DFT results

Crystal & Symmetry & System & Theory & Atomic volume [Å3/atom] & observed \\
\hline
Al3GaN2AsP & Cm & - & PBEsol & 15.4 & - \\
tetragonal CoCu$_5$ & P4/mmm, No. 123 & - & HSE06 & 12.0 & - \\
Pb2Ge7Si3 & P3m1 & - & r2SCAN & 24.7 & - \\
monoclinic Ge$_4$HfZr$_3$ & Cm, No. 8 & - & PET-OMAD-S (machine-learned potential) & 18.2 & - \\
Ta4WMo & P4/mmm & - & r²SCAN+rVV10 & 17.0 & - \\
hexagonal AsAuBe & P6$_3$mc, No. 186 & - & BEEF-vdW & 17.8 & - \\
rhombohedral Cd$_2$In$_3$O$_8$Sc & R$\bar{3}$m, No. 166 & - & PBEsol & 13.6 & - \\
tolovkite (IrSSb) & P2$_1$3, No. 198 & - & r2SCAN & 18.7 & IrSSb (Pca21): volume 18.23 Å³/atom (diffraction) \\
orthorhombic MoPtTaZn & Pmmm, No. 47 & - & optB88-vdW & 15.7 & - \\
rhombohedral PtS$_7$SeSn$_3$ & R3m, No. 160 & - & PBEsol & 23.0 & - \\
tetragonal AuCoPd$_2$ & P4/mmm, No. 123 & - & PBEsol & 14.2 & - \\
hexagonal SnTi$_2$ & P6$_3$/mmc, No. 194 & - & HSE06 & 17.9 & volume 17.81 Å³/atom (diffraction) \\
L12 Ir$_3$Ti & Pm$\bar{3}$m, No. 221 & - & optB88-vdW & 14.6 & volume 14.21 Å³/atom (diffraction) \\
tetragonal Hf$_4$N$_4$Sc & I4/m, No. 87 & - & HISS & 12.8 & - \\
NiPtF6 & R-3 & - & PBEsol & 11.9 & volume 12.00 Å³/atom (diffraction) \\
tetragonal Ag$_2$CdSiTe$_4$ & I$\bar{4}$2m, No. 121 & - & PBEsol & 30.5 & - \\
cubic AuHfMg$_2$ & F$\bar{4}$3m, No. 216 & - & r2SCAN & 19.1 & - \\
RbNa2AgO2 & Pnnm & - & LDA+U & 17.7 & - \\
C49 HfSi2 & Cmcm & - & HSE06 & 16.2 & volume 16.23 Å³/atom (diffraction) \\
monoclinic As$_3$Mg$_2$PSi$_2$ & C2, No. 5 & - & OFR2 & 22.5 & - \\
trigonal As$_2$Bi$_4$Se$_3$ & P$\bar{3}$m1, No. 164 & uniaxially strained by -2% along [1$\bar{1}$00] & HSE06+D3 & 27.7 & - \\
cubic Cl$_6$CsGeK & F$\bar{4}$3m, No. 216 & - & r2SCAN & 28.5 & - \\
rutile tin dioxide & P4$_2$/mnm, No. 136 & (100) biaxial strain, ε = -1% & PBEsol & 12.1 & unstrained SnO2 (P42/mnm): volume 11.91 Å³/atom (diffraction) \\
Ga5P4Sb & Imm2 & +0.5% biaxial strain in the (100) plane & PBEsol+D3 & 21.8 & - \\
hexagonal GeNiSc & P$\bar{6}$2m, No. 189 & - & SevenNet-0 (machine-learned potential) & 15.6 & - \\
CsNa2SbSe3S & Cm & - & r²SCAN+SOC & 32.9 & - \\
orthorhombic O$_8$Sn$_2$TiV & Immm, No. 71 & - & PBEsol & 11.1 & - \\
1T-PdSe2 & P-3m1 & at 2 GPa & rVV10 & 20.5 & PdSe2 (Pbca) at ambient pressure: volume 21.20 Å³/atom (diffraction) \\
CoNiCuSn2 & P3m1 & - & LAK & 16.4 & - \\
Ti3MoRu2 & P4/mmm & - & r²SCAN+SOC & 14.8 & - \\
Ni4SnSiO8 & F-43m & - & rigid-ion Morse (force field) & 10.5 & - \\
orthorhombic MoS$_3$ (molybdenum trisulfide) & Imma, No. 74 & (001) biaxial strain, ε = +1% & GFN1-xTB (tight binding) & 19.5 & - \\